{"formula": "ordered Ge0.4Si0.6C", "sg": "R3m, rhombohedral", "xc": "PET-OMAD-S (machine-learned potential)", "formation energy [eV per atom]": 0.00}
{"formula": "ordered Li3Ta0.5Nb0.5O8", "sg": "C2, monoclinic", "xc": "PBE", "formation energy [eV per atom]": -1.42}
{"formula": "SnF2Br2", "sg": "Cmmm", "case": "+2.4% biaxial strain in the (010) plane", "xc": "optB86b-vdW", "remark": "doubtful", "hole mass (harmonic mean over directions) [m_e]": 4.343}
{"formula": "ferruccite (NaBF4)", "sg": "Cmcm", "case": "+1% biaxial strain in the (100) plane", "xc": "RPBE", "volume [Å³ per atom]": 13.5, "measured": "unstrained NaBF4 (Cmcm): volume = 12.11 Å³/atom (diffraction)"}
{"formula": "Cd5PbS6", "sg": "Cm", "xc": "GLLB-SC", "remark": "doubtful", "hole mass (harmonic mean over directions) [m_e]": 1.685}
{"formula": "ordered W0.5Mo0.5Se0.25Te1.75", "sg": "P3m1, trigonal", "xc": "optB88-vdW", "formation energy [eV per atom]": -0.13}
{"formula": "PbBi2TiO6", "sg": "R3", "case": "+2% biaxial strain in the (0001) plane", "xc": "r²SCAN", "mean electron effective mass [electron masses]": 0.81}
{"formula": "hcp Cd", "sg": "P63/mmc", "xc": "r²SCAN", "volume [Å³ per atom]": 21.8, "measured": "volume = 21.59 Å³/atom (diffraction)"}